Computed values

WC gives YTiGa (P4/nmm) a DOS near EF (about ±0.2 eV) of 1.236 states/eV per atom.
DFT-r2SCAN gives TiSiC2 (P-4m2) an electron effective mass of 0.47 m0.
DFT-PBEsol gives CsCl-type CoGa a DOS near EF (about ±0.2 eV) of 0.591 states/eV per atom, a ⟨vF⟩ of 2.620 10⁵ m/s, a direction-averaged Drude plasma frequency of 4.248 eV and an orientationally averaged ρλ figure of merit of 13.81 10⁻¹⁶ Ω m².
PET-OMAD-S (machine-learned potential) predicts that RhAl (R-3m) has a νH of 0.278, a polycrystalline P-wave velocity of 6.257 km s⁻¹, a polycrystalline transverse sound velocity of 3.469 km s⁻¹ and a Debye characteristic temperature from elastic data of 488.1 K.
Experiment gives ZrC (Fm-3m) at ambient pressure a volume of 12.98 Å³/atom (298 K, diffraction). DFT (LDA) gives rock-salt ZrC (Fm-3m) (at 1.5 GPa) a volume per atom of 12.5 Å³ per atom.
In experiments on unstrained Ca (Fm-3m), the resistivity is 3.36 μΩ cm (polycrystal, 293 K, handbook value). DFT-r2SCAN gives fcc Ca (Fm-3m) (+3% shear strain between [001] and [110]) an intrinsic resistivity at 300 K of 5.9 μΩ cm.
DFT-r2SCAN predicts that Nb2VCN2 (P-6m2) has an intrinsic resistivity at 300 K of 18.9 μΩ cm.
MACE-MPA-0 (machine-learned potential) gives VTaSi2 (P-6m2) (remark: doubtful: the cell is unstable against strain in DFT) a C11 of 152.2 GPa, a C12 of 183.0 GPa, a C13 of 1.66 GPa, a C33 of 484.3 GPa and a C44 of 15.65 GPa.
As measured, TiNiSn (F-43m) at ambient pressure has a volume of 17.44 Å³/atom (diffraction). DFT-r2SCAN gives half-Heusler TiNiSn (F-43m) (at 2.5 GPa) a volume per atom of 16.9 Å³ per atom.
Experiment gives unstrained VB2 (P6/mmm) a volume of 7.93 Å³/atom (295 K, diffraction). PET-OMAD-S (machine-learned potential) predicts that AlB2-type VB2 (P6/mmm) (+0.75% uniaxial strain along [11-20]) has a volume per atom of 7.7 Å³ per atom.
DFT-PBEsol predicts that TaVCN (P3m1) (in the TaNbCN lattice) has a magnetic moment per atom of 0.22 μ_B/atom.
When LiI (Fm-3m) is measured, the highest zone-centre phonon is 144 cm⁻¹ (film, far-infrared transmission). DFT-PBE gives cubic LiI (remark: without LO-TO splitting) a highest optical phonon frequency at Γ of 106 1/cm.